PbLi$_2$K$_2$O$_4$ (C2/m, no. 12) was studied in ωB97X, where its calculated E$_g$^dir equals 8.200 eV.
RuSbAs (Pmn2$_1$, no. 31) was studied in hybrid DFT (HSE06), where its average volume per atom equals 18.7 Å3/atom.
Within PET-OMat-S (machine-learned potential), ZnMgCd$_4$Se$_5$Te (Cm, no. 8) (-3% (001) biaxial strain, out-of-plane dimension fixed) is found to have an E$_{strained}$ − E$_{unstrained}$ of 17.25 meV per atom and a ⟨σ$_∥$⟩ (tension positive) of -3.336 GPa.
Within SG4, BaNa$_4$As$_2$ (R-3m, no. 166) is found to have a harmonic mean of the directional hole effective masses of 0.598 mₑ, a shear modulus (VRH average) of 17.38 GPa, a modulus of elasticity (Hill average) of 43.08 GPa, a c$_{11}$ of 58.76 GPa and a c$_{12}$ of 18.88 GPa.
PbAg$_2$SiS$_2$Se$_2$ (C2, no. 5) was studied in DFT (PBEsol), where its mean Si-site bond distance (CN = 4) equals 2.215 Å.
ScLuS$_2$F$_2$ (Imma, no. 74) was studied in DFT (PBEsol), where its average volume per atom equals 14.2 Å3/atom.
Within HISS, MgAg2SiS4 (I-4) is found to have a calculated bandgap of 3.51 eV.
Within DFT (PBEsol), marcasite FeS2 (Pnnm) (-0.75% biaxial strain in the (001) plane) is found to have an average volume per atom of 12.9 Å3/atom. Experimentally, unstrained FeS2 (Pnnm) has a volume of 13.61 Å³/atom (diffraction).